Computed values

* HfZrMoCu (space group No. 99): HISS volume 18.1 Å³ per atom
* B4N2PAs (space group R3m), +0.8% uniaxial strain along [11-20]: hybrid DFT (HSE06) volume 9.2 Å³ per atom
* Zr<sub>2</sub>AgIn (space group No. 123): hybrid DFT (HSE06) volume 20.8 Å³ per atom
* ZnPbSn<sub>2</sub>S<sub>2</sub>Se<sub>2</sub> (space group No. 10): DFT-PBEsol (remark: doubtful: the cell and its end members may not have kept one structure) energy of mixing from PbSnSSe and ZnSnSSe in the P2/m structure 57.21 meV/atom
* CrAlH6 (space group R-3): mBJ mean electron mass 0.93 electron masses
* MgCN<sub>2</sub> (space group No. 166): hybrid DFT (HSE06) calculated smallest direct gap 5.873 eV
* V<sub>2</sub>AlZn<sub>5</sub> (space group No. 21): PBEsol+SOC density of states within about 0.4 eV of the Fermi level 0.735 states/eV per atom, largest spin moment on one atom 1.760 μB, largest orbital moment on one atom, in size 0.029 μB
* Ca3InO (space group Pm-3m): r2SCAN+rVV10 calculated band gap 0.00 eV
* TaVGe<sub>2</sub>Si<sub>2</sub> (space group No. 12): DFT (r2SCAN) density 8.276 g/cm³, mean distance to the nearest neighbour 2.655 Å, lattice constant a 8.755 Å, lattice constant b 3.274 Å, lattice constant c 6.527 Å, β of the conventional cell 111.7 °
* TeAsBr (space group P63mc): HSE06+D3 lowest optical phonon at the zone centre (negative if imaginary) 19.63 cm⁻¹
* Mn<sub>2</sub>CoPt<sub>9</sub> (space group No. 164): DFT (r2SCAN) (remark: not the ground state) volume 14.8 Å³ per atom
* Mg2Cd4SeSTe4 (space group Cm): DFT (LDA) mean electron mass 0.10 electron masses
* ZrGe (space group No. 225): PET-OMAD-S (machine-learned potential) longitudinal speed of sound in a polycrystal 5.085 km/s, transverse speed of sound in a polycrystal 2.629 km/s, elastic Debye temperature 324.1 K
* ZrGeO<sub>4</sub> (space group No. 65): DFT (r2SCAN) volume 11.1 Å³ per atom [experiment: ZrGeO4 (I41/a): volume = 10.41 Å³/atom (diffraction)]
* EuMoCoP2 (space group I-4m2): PBEsol+SOC density of states within about 0.2 eV of the Fermi level 1.203 states/eV per atom, largest spin moment on one atom 6.427 μB, largest orbital moment on one atom, in size 0.358 μB
* NaInTe<sub>2</sub> (space group No. 115): PET-MAD-S 1.6 (machine-learned potential) shear modulus (Hill average) 6.00 GPa, Young's modulus (Hill average) 16.65 GPa, elastic constant C11 47.31 GPa, elastic constant C12 9.46 GPa, elastic constant C13 18.09 GPa, elastic constant C33 38.32 GPa